First-principles data

With vdW-DF2, we obtain for chalcopyrite lithium gallium ditelluride a lattice constant a of 6.533 Å and a lattice constant c of 12.415 Å. In experiments on it, a = 6.338, c = 11.701 Å (chalcopyrite, 300 K, powder XRD).
With revTPSS, we obtain for HgCdSBr [Cmmm] a volume of 27.4 Å³/atom.
Calculations on manganese thiophosphate [C2/m] with revTPSS (remark: it relaxed far from the starting structure) yield a volume of 25.5 Å³/atom.
With r2SCAN0, we obtain for praseodymium orthoaluminate [R-3c] an isotropic shear modulus of 128 GPa, an isotropic Young's modulus of 321 GPa, an isotropic Poisson's ratio of 0.254, an elastic constant C11 of 386 GPa, an elastic constant C12 of 150 GPa and an elastic constant C13 of 106 GPa.
With evGW0, we obtain for Pb2O3 [P21/c] (on the r2SCAN structure) a calculated band gap of 2.30 eV.
Calculations on Ba2V4Te3O18 [C2/c] with GGA-PBEsol yield a volume of 14.9 Å³/atom. In the lab, it shows a volume of 15.09 Å³/atom (293 K, diffraction).
Calculations on EuCdGeS4 [Ama2] with BLYP yield a formation energy of -0.98 eV/atom.
With revTPSS, we obtain for ZrW2O8 [P213] a formation energy of -2.40 eV/atom.
With GGA-PBE, we obtain for rock-salt BaO [Fm-3m] (remark: of the electrons alone, at long wavelengths) a refractive index of 2.04 and a birefringence of 0.000. Measurements on it find a refractive index of 1.9 (at 589 nm).
With r2SCAN+D3, we obtain for titanium(III) oxide chloride [Pmmn] a calculated least direct gap of 0.34 eV. As measured, it has a band gap of 2.0 eV (orthorhombic FeOCl type, optical spectroscopy).
Calculations on 211 MAX phase Nb2AlC with DFT-LDA yield an isotropic shear modulus of 125 GPa, an isotropic Young's modulus of 308 GPa, an isotropic Poisson's ratio of 0.232, an elastic constant C11 of 342 GPa, an elastic constant C12 of 101 GPa and an elastic constant C13 of 131 GPa. In the lab, it shows a shear modulus of 117 GPa, a Young's modulus of 286 GPa (polycrystal, ultrasonic speeds of sound) and a Poisson's ratio of 0.21 (polycrystal, ultrasonic speeds of sound).
Calculations on C15 HfCo2 with PET-OMat (a learned potential that was trained on PBE), at its own relaxed structure and not DFT's yield a volume of 13.5 Å³/atom. Measurements on it find a volume of 13.68 Å³/atom (diffraction).